Calculations on orthorhombic TaTiO₄ [No. 36] with DFT (PBEsol) yield a formation energy from the elements of -2.79 eV/atom.
Calculations on Tl3TeO3F3 [R3] with DFT (PBEsol) yield a formation energy from the elements of -1.38 eV/atom.
In the lab, ZnSrF4 (I41/a) shows a = 5.448, c = 11.657 Å (diffraction). With r2SCAN meta-GGA, we obtain for scheelite-type ZnSrF₄ an a-axis length of 5.452 Å, a c lattice constant of 11.62 Å, a density of 4.402 g/cc, a mean nearest-neighbor separation of 2.018 Å, a shortest Sr–neighbor distance in the first coordination shell of 2.478 Å and a distance from strontium to the furthest atom in its first coordination sphere of 2.504 Å.
Calculations on monoclinic C₂₆H₁₆O₂ [No. 14] (+1% biaxial strain in the (010) plane) with rVV10 yield an orientationally averaged effective hole mass (harmonic average) of 1.849 m_e, a strain energy of 0.001 meV/atom and an average in-plane normal stress (+ tensile, − compressive) of 0.200 GPa.
Calculations on orthorhombic CuIrRuNb [No. 47] with optB88-vdW yield an average DOS within approximately ±0.2 eV of the Fermi level of 0.954 states/eV per atom and a ⟨vF⟩ of 2.810 10⁵ m/s.
Calculations on cubic NbHfSrNaO₆ [No. 216] with r2SCAN meta-GGA yield a calculated electronic band gap of 2.99 eV.
Calculations on rhombohedral AuNi [No. 166] with MACE-MPA-0 (machine-learned potential) yield an average volume per atom of 14.8 Å3/atom.
With HSE06+D3(BJ), we obtain for CAl4F6O [R3m] a formation energy from the elements of -2.01 eV/atom.
Calculations on SnHg3Se4 [I4/mmm] with PET-OMat-S (machine-learned potential) yield a Hill shear modulus of 18.72 GPa, a Young's modulus (Voigt–Reuss–Hill average) of 50.24 GPa, an elastic stiffness coefficient c11 of 83.82 GPa, an elastic stiffness coefficient c12 of 35.32 GPa, an elastic stiffness coefficient c13 of 41.25 GPa and an elastic stiffness coefficient c33 of 74.05 GPa.
Calculations on tetragonal ordered Cd₀.₅Zn₀.₅Se₀.₅Te₀.₅ [No. 129] with DFT (PBEsol) yield an average DOS within approximately ±0.2 eV of the Fermi level of 0.364 states/eV per atom.
With HLE17, we obtain for AgAl3As2Se2 [P-4m2] a calculated electronic band gap of 1.87 eV.
Calculations on Cs2FeBrF6 [I4/mmm] (-2.4% uniaxial strain along [110]) with PBEsol+SOC yield a net magnetization of 0.50 μ_B/atom.
With BLYP, we obtain for trigonal Nb₂SrSe₆ [No. 162] an average volume per atom of 30.7 Å3/atom.
Calculations on BePb3Te3S [R3m] with HSE06 hybrid DFT (remark: doubtful: it includes the strain energy of another functional's geometry) yield a formation energy from the elements of -0.35 eV/atom.
With r2SCAN meta-GGA, we obtain for orthorhombic ordered Ga₀.₈Al₀.₂P₀.₄As₀.₆ [No. 44] an a-axis length of 3.951 Å, a lattice constant b of 3.953 Å, a c lattice constant of 27.87 Å, a density of 4.521 g/cc and a mean nearest-neighbor separation of 2.412 Å.
Calculations on MgZnSe2 [Cm] with HSE06 hybrid DFT yield an average volume per atom of 24.7 Å3/atom.
With DFT (PBEsol), we obtain for TiNbN2 [P4/mmm] (-0.8% biaxial strain in the (001) plane) an average DOS within approximately ±0.2 eV of the Fermi level of 0.451 states/eV per atom, a ⟨vF⟩ of 8.003 10⁵ m/s and an average in-plane normal stress (+ tensile, − compressive) of -6.016 GPa.
With r2SCAN+D3(BJ), we obtain for triclinic C₁₄H₁₆Cu₂N₈S₄ [No. 2] (at 1.5 GPa) a lowest optical phonon frequency at Γ (imaginary shown as negative) of 69.03 cm⁻¹.
Calculations on triclinic C₃₂H₂₂CuN₈O₄S₄ [No. 1] (at 4 GPa) with AK13 (remark: doubtful) yield an electron effective mass of 2.84 m_e.
With vdW-DF2, we obtain for rhombohedral BiAlMg₂O₆ [No. 146] (remark: doubtful: it includes the strain energy of another functional's geometry) a formation energy from the elements of -2.40 eV/atom.
Calculations on trigonal ZnHg₃Cd₂S₆ [No. 156] with DFT (PBEsol) yield a lowest optical phonon frequency at Γ (imaginary shown as negative) of 18.27 cm⁻¹.
Calculations on trigonal Ni₁₂Ta₂Si₇ [No. 147] with HSEsol yield an average DOS within approximately ±0.4 eV of the Fermi level of 0.423 states/eV per atom.
With HSE06+D3(BJ), we obtain for orthorhombic H₅PCl₂ [No. 44] (remark: doubtful) an orientationally averaged effective hole mass (harmonic average) of 8.212 m_e.
With DFT (PBEsol), we obtain for Mn2SiGe [P21] (+1.6% biaxial strain in the (001) plane) an average DOS within approximately ±0.2 eV of the Fermi level of 0.722 states/eV per atom, a spin polarization near EF of -39.16 %, a maximum local spin moment of 1.126 μ_B, a strain energy of 7.936 meV/atom and an average in-plane normal stress (+ tensile, − compressive) of 6.429 GPa.